Computed values

At the LDA level, AuSb [No. 11] shows an average DOS within approximately ±0.2 eV of the Fermi level of 0.418 states/eV per atom and an average Fermi velocity of 10.53 10⁵ m/s.

At the r2SCAN level, Sc4AgZn2Al [C2/m] (R-3m order) shows an a-axis lattice constant of 8.260 angstrom, a b-axis length of 4.767 angstrom, a lattice constant c of 8.259 angstrom, a density ρ of 4.824 g/cc and a mean nearest-neighbour distance of 2.905 angstrom.

At the PBEsol level, La₃O [No. 182] (keeping the Y₃O lattice) shows a K_0 of 71 GPa.

According to r2SCAN, GaAg₂AsSe₄ [No. 82] has an electron band mass of 0.48 mₑ.

According to LDA, Sc₂Sr₂BaO₆ [No. 139] has an electron band mass of 1.06 mₑ.

At the BEEF-vdW level, TiTaCo4Pt2 [Pmm2] shows a total magnetic moment per atom of 0.34 μB/atom.

At the PET-MAD-S 1.6 (machine-learned potential) level, SnAl₂GaRhSc₃Ge [No. 44] shows a ΔE_f of -0.82 eV atom⁻¹.

At the SG4 level, Co₄CP [No. 70] shows a calculated band-gap energy of 0.00 eV.

At the HSE06 level, Nb5Mo3 [P4/mmm] shows an average volume per atom of 16.8 Å³ per atom.

According to HSE06, Au₂CaSi₂ [No. 139] (remark: doubtful: it includes the strain energy of another functional's geometry) has a ΔE_f of -0.46 eV atom⁻¹.

At the optB88-vdW level, Sb₂SSe₂ [No. 160] shows a calculated smallest direct gap of 0.395 eV. Measurements on Sb2SSe2 (alloy, Pnma) find a band gap of 1.25 eV (nanostructure, optical absorption).

At the PBEsol level, Pd₂Ni₅Mn [No. 139] shows an average DOS within approximately ±0.2 eV of the Fermi level of 1.393 states/eV per atom, a spin polarization near E_F of -12.81 % and a maximum spin magnetic moment on a single atom of 3.097 Bohr magnetons.

At the r2SCAN level, Mo₂PbIn₂O₈ [No. 166] shows a ΔE_f of -1.76 eV atom⁻¹.

At the PBEsol+DMFT level, Ni₃Co₄Pt [No. 25] shows a largest persistent d-electron local moment in the paramagnet of 1.189 Bohr magnetons, a largest instantaneous d-shell moment m_inst of 1.729 Bohr magnetons and an effective mass enhancement of 2.533.

According to PBEsol, NiCo₅Fe₆ [No. 71] has a speed of sound (longitudinal, polycrystalline) of 6.060 km/s, a polycrystalline transverse sound velocity of 2.963 km/s and a Debye characteristic temperature from elastic data of 445.9 K.

According to PBEsol, Fe3Pt4In [Pmmm] has an average volume per atom of 14.4 Å³ per atom.

At the r2SCAN level, ordered In₀.₇₅Ga₀.₂₅P₀.₅As₀.₅ [No. 5] shows an average volume per atom of 25.6 Å³ per atom.

According to HSE06, CoTa₅Si₂ [No. 115] has a lowest Γ-point phonon frequency excluding acoustic modes (imaginary reported as negative) of 93.96 cm-1.

At the PBEsol level, PtMn [P4/mmm] shows a density ρ of 14.94 g/cc and a mean nearest-neighbour distance of 2.679 angstrom.

According to WC, Cu₃W [No. 225] (-3.6% (001) biaxial strain, out-of-plane dimension fixed) has an average DOS within approximately ±0.2 eV of the Fermi level of 0.544 states/eV per atom and an average Fermi velocity of 3.640 10⁵ m/s.

At the PBEsol level, Cu₂PtCo₃ [No. 38] (keeping the Co₃NiCu₂ lattice) shows a total magnetic moment per atom of 0.88 μB/atom.

According to PBEsol, ordered Mg₀.₂₅Hg₀.₇₅S [No. 215] has a calculated band-gap energy of 0.37 eV.

At the LDA (VWN) level, ordered Y₂Si₂.₅Ge₀.₅ [No. 12] shows an average DOS within approximately ±0.2 eV of the Fermi level of 0.286 states/eV per atom.

According to HSE06, ordered Mg₀.₅Cd₀.₅S [No. 156] (keeping the MgZnS₂ lattice) has a calculated smallest direct gap of 3.383 eV and a hole conductivity effective mass (directional harmonic mean) of 0.571 mₑ.

At the optPBE-vdW level, Mg6Pt8ZnCd [Cmmm] (remark: doubtful: it includes the strain energy of another functional's geometry) shows a ΔE_f of -0.78 eV atom⁻¹.

According to r2SCAN, PbZnCu₂S₂Se₂ [No. 42] has a density ρ of 5.803 g/cc, a mean nearest-neighbour distance of 2.373 angstrom, an a-axis lattice constant of 7.969 angstrom, a b-axis length of 7.991 angstrom, a lattice constant c of 11.18 angstrom and a mean Pb-site bond distance (CN = 4) of 2.669 angstrom.

According to BLYP, CaRh2S6 [P-31m] (remark: doubtful: it includes the strain energy of another functional's geometry) has a ΔE_f of -0.56 eV atom⁻¹.

At the r2SCAN level, ordered In₀.₃₇₅Ga₀.₆₂₅Sb₀.₆₂₅As₀.₃₇₅ [No. 25] ((100) plane strained biaxially by +0.5%) shows a longest Ga–X distance (X = first-shell neighbor) of 2.663 angstrom and a lattice strain perpendicular to the (100) planes of -0.295 %.

At the LDA (VWN) level, ZrSrSb [No. 139] (+3.6% (001) biaxial strain, out-of-plane dimension fixed) shows an average DOS within approximately ±0.2 eV of the Fermi level of 1.058 states/eV per atom.

At the r2SCAN level, Al₄Pt₃CoNb₄ [No. 6] ([010] axis strained uniaxially by -2.4%) shows a longest Pt–X distance (X = first-shell neighbor) of 2.546 angstrom and a mean transverse strain ε_trans of 1.079 %.

At the r²SCAN+rVV10 level, SnAg₂SbSe₄ [No. 10] (keeping the Ag₂SnSbTe₄ lattice) shows an average DOS within approximately ±0.2 eV of the Fermi level of 0.284 states/eV per atom.

According to PBEsol, Li2ZnSiTe4 [I-4] (remark: without LO-TO splitting) has a highest phonon wavenumber at q = 0 (without LO–TO splitting) of 352 cm-1.